First-principles data

| crystal | symmetry | system | functional | remark | result | expt. |
|---|---|---|---|---|---|---|
| orthorhombic zinc germanium dinitride | - | (100) slab, 13.6-Å-thick slab | PBE0@PBE | - | calculated Eg 3.14 eV | bulk ZnGeN2 (Pna21): band gap = 3.4 eV (photoluminescence) |
| Ni2Si2Y | I4/mmm | - | DFT (PBEsol) | - | volume per atom 14.6 Å³/atom | volume = 14.97 Å³/atom (diffraction) |
| SSeW | - | neutral antisite sulfur on the tungsten sublattice in a sheet, 36-atom cell, chemical potentials of the pure elements | DFT (PBE) | - | ΔEf 6.08 eV | - |
| NiSnAs2 | R3m | - | PET-OMat-S (machine-learned potential) | without LO-TO splitting | highest phonon wavenumber at q = 0 (without LO–TO splitting) 252 cm^-1 | - |
| zinc-blende mercuric selenide | - | (110) slab, 17.4-Å-thick slab | DFT (r2SCAN) | - | ionization potential (IP) 5.47 eV | HgSe (F-43m): ionisation energy = 5.8 eV (photoelectric threshold) |
| AgSe2Te | I4/mmm | - | DFT (PBE) | doubtful: it includes the strain energy of another functional's geometry | enthalpy of formation 0.02 eV/atom | - |
| C3NTi4 | Pm-3m | - | DFT (LDA) | - | enthalpy of formation -1.31 eV/atom | - |
| O4Pb2S2TiZr | I4mm | nitrogen at the sulfur position (next to 1 Zr), 1-in-6 replacement | DFT (LDA) | - | lattice constant a 5.502 Å; c-axis lattice parameter 10.48 Å; mean nearest-neighbor distance dNN of the dopant site 2.036 Å; change in cell volume per atom -5.465 % | - |
| BaCa2Sn2Sr | Pmn21 | potassium at the calcium position (site 2 of 2), 1-in-8 replacement | DFT (PBEsol) | - | substitution energy E_sub 1.51 eV | - |
| TaNbP2 | Pc | - | PET-OMat-S (machine-learned potential) | - | enthalpy of formation -0.95 eV/atom | - |
| CrCsS2 | R-3m | (11-20) slab, 5.5-Å-thick slab | DFT (PBEsol) | - | largest atomic spin magnetic moment 2.771 μB | - |
| alpha-cristobalite GeO2 | P41212 | (001) surface, 7.3 Å film | DFT (PBE) | - | E_vac − E_CBM 5.97 eV | - |
| C2La2Li6SSe | Cm | - | DFT (PBE) | - | enthalpy of formation -0.61 eV/atom | - |
| potassium strontium orthovanadate (KSrVO4) | Pnma | yttrium at the strontium position, 1-in-4 replacement | AM05 | - | cell spin magnetic moment 1 μB; largest atomic spin magnetic moment 0.462 μB | - |
| monoclinic GaInO3 | - | - | GLLB-SC | - | calculated smallest direct gap 3.996 eV | band gap = 3.3 eV (β-Ga2O3 type, approximate) |
| molybdenum (Mo) | - | - | DFT (r2SCAN) | - | lattice constant a 3.154 Å | a = 3.15 Å (bcc, 298 K) |
| cadmium orthosilicate (Cd2SiO4) | Pbam | (010) slab, 9.7-Å-thick slab | PBEsol+D3 | - | ionization potential (IP) 5.23 eV | - |
| Na3Li2ReO6 | C2 | - | DFT (r2SCAN) | - | volume per atom 10.6 Å³/atom | - |
| Ge2SiSn | R3m | (11-20) slab, hydrogen-terminated film, 6.2 Å thick | DFT (PBEsol) | - | surface energy γ relative to the bulk crystal and gas-phase H2 0.246 J/m² | - |
| AgSbSeTe | P3m1 | (11-20) slab, 8.5-Å-thick slab | DFT (PBE) | - | E_vac − E_CBM 4.20 eV | - |
| ZnNiIn4O8 | F-43m | - | DFT (PBE) | - | magnetization M 0.14 μB/atom | - |
| GeSi9Sn2 | P31m | - | MACE-MPA-0 (machine-learned potential) | - | B0 76 GPa | - |
| CdMg3Te6Zn2 | P31m | - | PBEsol+D3 | doubtful: it includes the strain energy of another functional's geometry | mixing energy relative to MgZnTe2 and MgCdTe2 in the P3m1 structure -4.159 meV atom⁻¹ | - |
| CuPt-ordered AsGa2P | R3m | (11-20) slab, 3.9-Å-thick slab | DFT (LDA) | - | E_vac − E_CBM 3.97 eV | - |
| AsGa3P2 | I-4m2 | (100) slab, 5.8-Å-thick slab | DFT (LDA) | - | specific surface energy 0.97 J/m² | - |
| TiSn2SSe5 | P3m1 | neutral S-on-Se antisite (site 4 of 5), 36-atom cell, from the pure elements | r2SCAN+rVV10 | doubtful: it includes the strain energy of another functional's geometry | ΔEf -0.34 eV | - |
| sodium ferrite (NaFeO2) | C2/m | silver at the sodium position, 1-in-8 replacement | DFT (PBE) | - | lattice constant a 5.389 Å; cell parameter along the b axis 3.016 Å; c-axis lattice parameter 5.709 Å; average bond length at the dopant site (6 nearest neighbors) 2.451 Å; change in cell volume per atom 1.160 % | - |
| Zn2PI | - | sheet | hybrid DFT (HSE06) | doubtful | ionization potential (IP) 4.55 eV | - |
| Pd2Si | P-62m | (10-10) surface, 22.6 Å film | DFT (PBE) | - | specific surface energy 1.40 J/m² | - |
| NTiW | Cm | - | DFT (LDA) | - | lattice constant a 5.060 Å; cell parameter along the b axis 8.777 Å; c-axis lattice parameter 4.726 Å; lattice parameter β (conventional cell) 90.22 deg | - |
| C2SiW | P63mc | - | DFT (PBE) | - | volume per atom 11.8 Å³/atom | - |
| stannic oxide (SnO2) | P3221 | (0001) slab, 10.4-Å-thick slab | DFT (r2SCAN) | - | mean nearest-neighbor separation 1.936 Å; height difference between the highest and lowest nuclei in the film 8.133 Å; minimum nearest-neighbour distance 1.913 Å | - |